{"compound": "Ru2SrSiP", "space_group": "I4mm", "method": "PET-MAD-S 1.6 (machine-learned potential)", "mean atomic volume [Å³ per atom]": 18.4}
{"compound": "Al4Nb2Zr", "space_group": "I4/mmm", "method": "DFT (PBEsol)", "mean atomic volume [Å³ per atom]": 17.3}
{"compound": "Al5Ir4Nb", "space_group": "P4/mmm", "method": "r2SCAN meta-GGA", "mean atomic volume [Å³ per atom]": 14.0}
{"compound": "Mo2CuZnO8", "space_group": "P-1", "method": "MACE-MPA-0 (machine-learned potential)", "mean atomic volume [Å³ per atom]": 12.4}
{"compound": "rock-salt HgPo", "method": "HISS", "mean atomic volume [Å³ per atom]": 30.0, "measured": "volume = 30.52 Å³/atom (diffraction)"}
{"compound": "Na4RbCsP2", "space_group": "Pmm2", "method": "r2SCAN meta-GGA", "mean atomic volume [Å³ per atom]": 30.9}
{"compound": "TaHfC2", "space_group": "P4/nmm", "method": "SevenNet-l3i5 (machine-learned potential)", "mean atomic volume [Å³ per atom]": 11.9}
{"compound": "Mg4SnGeO8", "space_group": "F-43m", "method": "HSE06 hybrid DFT", "mean atomic volume [Å³ per atom]": 10.6}
{"compound": "ZnCu3Ba4", "space_group": "Pmm2", "method": "DFT (PBEsol)", "mean atomic volume [Å³ per atom]": 32.2}
{"compound": "Ag3SnSb", "space_group": "P21/m", "method": "DFT (PBEsol)", "mean atomic volume [Å³ per atom]": 20.8}
{"compound": "RuInO4", "space_group": "P2/c", "method": "r2SCAN meta-GGA", "remark": "not the ground state", "mean atomic volume [Å³ per atom]": 11.7}
{"compound": "Zr5SeO7", "space_group": "R3m", "method": "r2SCAN meta-GGA", "mean atomic volume [Å³ per atom]": 14.2}
{"compound": "Zn2MgS2Te", "space_group": "Imm2", "method": "SevenNet-l3i5 (machine-learned potential)", "mean atomic volume [Å³ per atom]": 24.3}
{"compound": "RuBaPF", "space_group": "P4/nmm", "method": "r2SCAN meta-GGA", "mean atomic volume [Å³ per atom]": 19.5}
{"compound": "Ti2WVC4", "space_group": "C2/m", "method": "DFT (PBEsol)", "mean atomic volume [Å³ per atom]": 9.7}
{"compound": "Ba2RbCsAsSb", "space_group": "P4mm", "method": "HSE06 hybrid DFT", "mean atomic volume [Å³ per atom]": 49.0}